trigonal Si6GeSn5 (P3m1) (-2% biaxial strain in the (0001) plane) was studied in GFN1-xTB (tight binding), where its energy relative to the unstrained cell equals 6.891 meV/atom and its mean in-plane stress, positive in tension equals -2.133 GPa.
rhombohedral TiSi4C5 (R3m) (at 6 GPa) was studied in r2SCAN, where its electron effective mass equals 1.02 electron masses.
Within PBE, tetragonal Cu2Sc (I4/mmm) is found to have a resistivity times mean free path, ρλ (in the basal plane) of 13.09 10⁻¹⁶ Ω m² and a resistivity times mean free path, ρλ (along c) of 15.03 10⁻¹⁶ Ω m².
Within PBEsol, trigonal Cu3NiPt (P3m1) is found to have a volume of 13 Å³ per atom.
Within PBE, tetragonal ordered W0.75Mo0.25O3 (P4) (remark: without LO-TO splitting) is found to have a highest zone-center phonon of 1031 cm⁻¹.
Within PBEsol, tetragonal Y3Si6N11 (P4bm) is found to have a volume of 12 Å³ per atom.
Within PBEsol, rock-salt AgCl (started as P21/m) is found to have a volume of 20 Å³ per atom. In experiments on it, the volume is 21.33 Å³/atom (diffraction).
monoclinic AlGaCu2O4 (C2/m) was studied in PBE+U, where its electron effective mass equals 0.45 electron masses.
orthorhombic AlGa2InSb4 (Pmm2) (at 2 GPa) was studied in PET-OMat-S (machine-learned potential) (remark: without LO-TO splitting), where its highest zone-center phonon equals 326 cm⁻¹.
Within TPSS, trigonal WNbS3Se (P3m1) is found to have a density of states at the Fermi level of 0.441 states/eV per atom.
Within r2SCAN, monoclinic Lu2La2N3F3 (Pm) (-2% biaxial strain in the (001) plane) is found to have an electron effective mass of 0.77 electron masses.
Within HSEsol, orthorhombic ordered InP0.4As0.6 (Imm2) is found to have a calculated band gap of 0.6 eV. When InP0.4As0.6 (alloy, F-43m) is measured, the band gap is 0.79 eV (film, 77 K, photoluminescence).
monoclinic ZnGeN2 (P21/c) was studied in PBEsol, where its shortest distance from Zn to another atom equals 1.978 Å.
Within PBEsol, rhombohedral AlInPSb (R3m) is found to have a density of 4.495 g/cm³, a mean distance to the nearest neighbour of 2.486 Å, a lattice constant a of 4.262 Å, a lattice constant c of 20.75 Å and a mean distance from the P site to its 4 nearest neighbours of 2.532 Å.
Within optB86b-vdW, trigonal GeInSb3S7 (P3m1) (remark: doubtful: it includes the strain energy of another functional's geometry) is found to have a formation energy of -0.4 eV per atom.
Within vdW-DF-cx, w-BN (P63mc) is found to have a hole mass (harmonic mean over directions) of 0.694 m_e.
Within r2SCANh, ilmenite-type SnZnO3 (R-3) is found to have a calculated smallest direct gap of 2.893 eV. When it is measured, the optical gap is 3.7 eV (at an unstated temperature, by optical absorption).
Within PBE, orthorhombic RuPtCoTi (Pmmm) (remark: without LO-TO splitting) is found to have a highest zone-center phonon of 237 cm⁻¹.
trigonal Zr2NbN3 (P-3m1) was studied in PBE, where its volume equals 12 Å³ per atom.
Within HSE06@PBE, Li2CdZnF6 (R3) (-1.5% biaxial strain in the (11-20) plane, other dimensions held) is found to have a calculated smallest direct gap of 6.352 eV.
tetragonal SnBaCs2I6 (P4/m) (+0.5% biaxial strain in the (001) plane) was studied in HSE06@PBE, where its calculated band gap equals 2.2 eV.
Within WC, face-centered cubic Cd (at 8 GPa) is found to have a volume of 19 Å³ per atom. Experiment gives Cd (P63/mmc) at ambient pressure a volume of 21.59 Å³/atom (diffraction).
trigonal Mg4GeSiO8 (P3m1) was studied in PBEsol (remark: without LO-TO splitting), where its highest zone-center phonon equals 933 cm⁻¹.
Within SevenNet-l3i5 (machine-learned potential), tetragonal ordered In0.625Sc0.375N (P-4) is found to have a shear modulus (Hill average) of 42.89 GPa, a Young's modulus (Hill average) of 115.6 GPa and an energy relative to the Cmm2 order of -1.755 meV/atom.
monoclinic ScLaSi2O7 (C2) was studied in MACE-MPA-0+D3(BJ) (machine-learned potential), where its shear modulus (Hill average) equals 58.78 GPa, its Young's modulus (Hill average) equals 154.1 GPa, its Poisson's ratio (Hill average) equals 0.311, its longitudinal speed of sound in a polycrystal equals 7.186 km/s, its transverse speed of sound in a polycrystal equals 3.764 km/s and its elastic Debye temperature equals 535.7 K.
Within MACE-MPA-0 (machine-learned potential), Ti6SiSb (P-6m2) (at 7.5 GPa) is found to have a volume of 16 Å³ per atom.
A 2D sheet of Sn2HfS5Se (-1.2% biaxial strain in its plane) was studied in PET-OMat-S (machine-learned potential), where its energy relative to the unstrained cell equals 2.952 meV/atom and its mean in-plane stress, positive in tension equals -1.020 N/m.
AlB2-type NbB2 (P6/mmm) was studied in PBE, where its density equals 6.838 g/cm³, its mean distance to the nearest neighbour equals 2.012 Å, its lattice constant a equals 3.108 Å, its lattice constant c equals 3.324 Å and its mean distance from the Nb site to its 12 nearest neighbours equals 2.446 Å. Measurements on it find a density of 6.98 g/cm³ (hexagonal) and a = 3.09, c = 3.3 Å (hexagonal).
Within GW (G0W0@PBE), wurtzite Si0.5Ge0.5 (+2% biaxial strain in the (0001) plane) is found to have a calculated smallest direct gap of 0.702 eV.
Within PBEsol, rhombohedral GaAlIn2Se6 (R3) is found to have a calculated band gap of 0.0 eV.
BaCd (Pm-3m) was studied in LDA, where its calculated band gap equals 0.0 eV.
Within HSE06, trigonal Ge2SbScTe5 (P3m1) (+1% uniaxial strain along [1-100]) is found to have a calculated smallest direct gap of 0.622 eV.